1. marcasite-type RuP2 in #58, temperature: 300: Boltzmann equation in PET-MAD, on a structure that the potential relaxed and DFT didn't direction-averaged lattice thermal conductivity at room temperature from the phonon BTE with a machine-learning interatomic potential 22.79 W/(m K), highest principal lattice thermal conductivity at room temperature from the Peierls–Boltzmann equation with a machine-learned force field 24.41 W/(m K), smallest principal value of the MLIP-based BTE lattice thermal conductivity tensor at room temperature 20.99 W/(m K), κL anisotropy (max/min) at room temperature from the phonon BTE with an ML potential 1.16, average lattice thermal conductivity without isotope scattering at room temperature from the Boltzmann transport equation with a machine-learned interatomic potential 24.15 W/(m K), average phonon broadening relative to mode frequency at room temperature from the BTE with a machine-learning force field 0.6 %
2. CaY2Se4 in #10: r2SCAN+rVV10 pressure derivative of the average refractive index (dn/dP) 20.98 10⁻³ per GPa, largest stress-optical coefficient 6.85 per TPa, maximum M2 (longitudinal acoustic mode) 22.68 10⁻¹⁵ s³/kg, max. Brillouin FOM (n⁷p²/ρv) 782 10⁻⁹ m² s/kg
3. TlAg2InTe4 in #121: r2SCAN+rVV10 mean atomic volume 34 Å3/atom
4. Li3TlCl6 in #12: r2SCAN+rVV10 density 3.47 g cm⁻³, energy above the lowest-energy combination of other phases 8 meV atom⁻¹, atomisation energy per atom 3.15 eV/atom
5. VP in #187: DFT (r2SCAN) mean atomic volume 13 Å3/atom; vs experiment: VP (P63/mmc): volume = 13.62 Å³/atom (diffraction)
6. SbBr3 in R-3: r2SCAN+rVV10 mean atomic volume 35 Å3/atom; vs experiment: SbBr3 (P212121): volume = 34.39 Å³/atom (diffraction)
7. Bi2UO6 in #164, temperature: 300: Boltzmann equation in PET-OMat, on a structure that the potential relaxed and DFT didn't direction-averaged lattice thermal conductivity at room temperature from the phonon BTE with a machine-learning interatomic potential 2.81 W/(m K), highest principal lattice thermal conductivity at room temperature from the Peierls–Boltzmann equation with a machine-learned force field 2.86 W/(m K), smallest principal value of the MLIP-based BTE lattice thermal conductivity tensor at room temperature 2.71 W/(m K), κL anisotropy (max/min) at room temperature from the phonon BTE with an ML potential 1.06, average lattice thermal conductivity without isotope scattering at room temperature from the Boltzmann transport equation with a machine-learned interatomic potential 2.81 W/(m K), average phonon broadening relative to mode frequency at room temperature from the BTE with a machine-learning force field 6.3 %
8. LiYRh4 in R-3m: DFT (r2SCAN) density 8.50 g cm⁻³, energy above the lowest-energy combination of other phases 43 meV atom⁻¹, atomisation energy per atom 5.00 eV/atom, total DOS at the Fermi energy 0.96 per eV per atom
9. CaZn3O4 in #121: hybrid DFT (HSE06) calculated band-gap energy 3.1 eV
10. LiSrGe2 in #62: r2SCAN+rVV10 E_f -0.6 eV/atom
11. NaB2F7 in #15: r2SCAN+rVV10 magnetic moment 0.0 μB per atom
12. TaO(PO4) in #9: DFT (r2SCAN) energy above the lowest-energy combination of other phases 20 meV atom⁻¹
13. LiC2O2 in #87: HSE06, on the structure from r2SCAN HSE06 electronic dielectric constant 2.37
14. La4P3Se in Pm-3m: DFT (PBEsol) electron-phonon resistivity at 300 K 26 μΩ·cm
15. Na5Ir2HF12 in #1: DFT (r2SCAN) calculated Eg^dir 2.85 eV
16. Na2PtBr4 in I4/m: DFT (r2SCAN) principal EFG component Vzz at Br 38.14 10²¹ V/m², EFG asymmetry parameter η at Br 0.03, NQR transition frequency ν(⁷⁹Br) 142.4 MHz, ⁷⁹Br nuclear quadrupole coupling constant 284.7 MHz